Simulation summary

Pb3Sb2O8 [C2/m], -3% biaxial strain in the (001) plane by LDA → direction-averaged hole mass m_h (harmonic mean) 1.373 m0
rocksalt aluminum phosphide [Fm3̄m, no. 225] by HSE06 → calculated bandgap energy 0.0 eV; vs experiment: AlP (F-43m): band gap 2.5 eV
Ti₃Pd₂PtIn₃ [P6̄2m, no. 189] by HISS (remark: doubtful) → volume per atom 18 Å³/atom
Bi₃InSe₆ [R3̄m, no. 166], R3̄m ordering, 17% unlike pairs by MACE-MPA-0 (machine-learned potential) (remark: doubtful: it includes the strain energy of another functional's geometry) → E_f -0.4 eV atom⁻¹
Zr₅Ti₃Co₂Ag₆ [I4mm, no. 107], P = 2.5 GPa by PBEsol → unit-cell edge length a 4.094 Å, lattice parameter c 32.11 Å, crystal density 8.422 g/cc, nearest-neighbor distance averaged over all atoms 2.782 Å, min. Co–1NN distance 2.562 Å, maximum first-shell bond length around cobalt 2.895 Å
ScIn₃AlN₅ [Imm2, no. 44], biaxially strained by +1% in the (001) plane by r2SCAN+SOC → E_strain 1.205 meV per atom, average in-plane normal stress (+ tensile, − compressive) 1.357 GPa
BeZnTe₂ [I4̄2d, no. 122] by PBEsol → direction-averaged hole mass m_h (harmonic mean) 0.255 m0
CrCo₂Sn [Fm3̄m, no. 225] by MACE-MPA-0 (machine-learned potential) → volume per atom 13 Å³/atom
ZnTlGaSe2Te2 [C2] by PBEsol (remark: doubtful: the gap is so narrow that the bands may be inverted) → m_e* 0.17 m0
Pb₄Sn₂Se₅Te [P3m1, no. 156] by PBEsol → unit-cell edge length a 4.314 Å, lattice parameter c 21.19 Å, crystal density 7.725 g/cc, nearest-neighbor distance averaged over all atoms 3.024 Å, min. Pb–1NN distance 3.033 Å, maximum first-shell bond length around lead 3.201 Å
rhombohedral BiFeO3 [R3c], -2% biaxial strain in the (11-20) plane by HSE06 → net magnetic moment μ 0.0 μB/atom; vs experiment: BiFeO3 (perovskite): saturation moment per atom 0.01 μB (in a saturating field, 5 K, weak ferromagnetism of canted antiferromagnet, epitaxial film, SQUID magnetometry)
Co₂Ni₉As [P4/mmm, no. 123] by v2-sregTM → density of states within about 0.4 eV of the Fermi energy 1.064 states/eV per atom, degree of spin polarisation around E_F -60.84 %, maximum atom-resolved spin moment 1.859 μB
Sn₂SSe₃ [P3m1, no. 156], with the lattice vectors of W₂SSe₃ by r2SCAN+rVV10 → calculated bandgap energy 0.0 eV
CdHgZn₂S₄ [Ama2, no. 40] by HSE06 → volume per atom 23 Å³/atom
Pb₄Mg₂Se₅Te [P3̄m1, no. 164] by HSE06 → volume per atom 27 Å³/atom
Lu₃Si [Pm3̄m, no. 221] by PBEsol → calculated bandgap energy 0.0 eV
ZrVSi₂O₇ [C2, no. 5], collinear AFM, moments changing sign from one (010) plane to the next by r²SCAN → calculated bandgap energy 1.5 eV
Y4Hf3 [I4/mmm] by HSE06 → volume per atom 28 Å³/atom
Ti₃Co₃Ge₂Si [P6̄2m, no. 189], uniaxial [112̄0] strain of -3% by AM05 → calculated bandgap energy 0.0 eV
Ba2BiTaO6 [R-3], -2.4% uniaxial strain along [11-20] by PBEsol (remark: doubtful: the cells may differ in a second way, such as a distortion that only some of them made, so their differences needn't come from the stated change) → m_e* 0.47 m0
Ni2CuAl4 [I4/mmm] by r²SCAN → calculated bandgap energy 0.0 eV
Nb₂WVSe₈ [Cmmm, no. 65] by HSE06 (remark: doubtful: it includes the strain energy of another functional's geometry) → E_f -0.6 eV atom⁻¹
Sr3Al3Si2VO14 [P321] by mBJ (remark: doubtful) → m_e* 4.09 m0
V₂Pt₆B [Fm3̄m, no. 225] by MACE-MPA-0 (machine-learned potential) → volume per atom 15 Å³/atom
niobium monoxide (NbO) [Pm3̄m, no. 221], uniaxial [111] strain of -1.5% by PET-OMAD-S (machine-learned potential) → volume per atom 12 Å³/atom; vs experiment: unstrained NbO (Pm-3m): volume 12.44 Å³/atom (diffraction)
W3Pt [Pm-3n] by WC → volume per atom 16 Å³/atom
Cs₄Au₂AsP [Amm2, no. 38] by HSE06 → calculated lowest direct bandgap 1.508 eV, direction-averaged hole mass m_h (harmonic mean) 0.910 m0
Pb₂SnZnTe₄ [Pm, no. 6] by PBEsol → E_f -0.2 eV atom⁻¹
C17H22B10 [P-1], at 1.5 GPa by PBEsol+D3(BJ) → m_e* 3.75 m0
Hf₂N₂Se [P6₃/mmc, no. 194] by BEEF-vdW → bulk modulus K 158 GPa
LaKSeTe [R3m, no. 160], with the lattice vectors of LaTlSeTe by HSE06 → calculated bandgap energy 2.4 eV
Ga4B3As7 [R3] by HSE06 → volume per atom 18 Å³/atom